According to PW91, ordered K2PbPBr0.5Cl0.5 (space group Immm) (remark: doubtful: the k-mesh, or the interpolation on it, may be too coarse) has a mean atomic volume of 35.6 Å3/atom.
When NaH (Fm-3m) is measured, the volume is 14.53 Å³/atom (diffraction). According to PET-OMAD-S (machine-learned potential), rock-salt sodium hydride has a mean atomic volume of 13.8 Å3/atom.
At the DFT (LDA) level, HYO2 (space group Pmn21) shows a mean atomic volume of 10.8 Å3/atom.
At the DFT-PBE level, naquite (iron monosilicide) shows a mean atomic volume of 11.1 Å3/atom.
According to rev-vdW-DF2, Sn2SSe2Te (space group Pm) has a mean atomic volume of 26.9 Å3/atom.
According to PET-MAD-S 1.6+D3(BJ) (machine-learned potential), ordered GaTe0.5Se0.5 (space group P63mc) has a mean atomic volume of 27.3 Å3/atom.
According to SevenNet-l3i5 (machine-learned potential), CrTi3ZrN5 (space group I4mm) has a mean atomic volume of 10.2 Å3/atom.
According to DFT-PBEsol, FeCo2NiB2 (space group Cm) has a mean atomic volume of 8.5 Å3/atom.
When Co (Fm-3m) is measured, the volume is 11.13 Å³/atom (diffraction). According to DFT-PBE, beta-cobalt has a mean atomic volume of 10.8 Å3/atom.
At the r2SCAN+D3(BJ) level, Zn2Sc3GaO8 (space group R-3m) shows a mean atomic volume of 11.4 Å3/atom.
At the DFT-r2SCAN level, AlIn3Ga2P2Sb4 (space group C2) shows a mean atomic volume of 28.7 Å3/atom.
At the DFT-PBEsol level, TeSe5 (space group C2) shows a mean atomic volume of 25.2 Å3/atom.
According to DFT-PBEsol, Li6Cl4IBr (space group Cmmm) has a mean atomic volume of 18.8 Å3/atom.
According to PBE+D3(BJ), CdI2-type hafnium diselenide has a mean atomic volume of 24.3 Å3/atom.
According to Stillinger-Weber (force field), ordered ZnTe0.25Se0.5S0.25 (space group P-42m) has a mean atomic volume of 23.6 Å3/atom.
According to DFT-PBEsol, Al5P3As2 (space group Imm2) has a mean atomic volume of 21.5 Å3/atom.
At the DFT-PBEsol level, RhPtO4 (space group Cmmm) shows a mean atomic volume of 10.5 Å3/atom.
At the PBE+D3 level, ordered Zn0.5Cd0.5P2 (space group F222) shows a mean atomic volume of 20.5 Å3/atom.
Experiment gives HgTe (F-43m) a volume of 33.70 Å³/atom (diffraction). According to PBE+D4, zinc-blende mercury telluride has a mean atomic volume of 35.1 Å3/atom.
According to DFT-PBEsol, Be3PAs (space group Pmm2) has a mean atomic volume of 13.8 Å3/atom.
In experiments on Sc (Fm-3m), the volume is 23.41 Å³/atom (diffraction). According to DFT (LDA), fcc scandium has a mean atomic volume of 22.4 Å3/atom.
In experiments on ZnAl2O4 (Fd-3m), the volume is 9.46 Å³/atom (diffraction). According to MACE-MPA-0 (machine-learned potential), zinc aluminate spinel has a mean atomic volume of 9.8 Å3/atom.
According to PET-OMat-S (machine-learned potential), ZrGeSi (space group F222) has a mean atomic volume of 17.6 Å3/atom.
At the PET-MAD-S 1.6 (machine-learned potential) level, Na3LiF4 (space group Pm-3m) shows a mean atomic volume of 11.4 Å3/atom.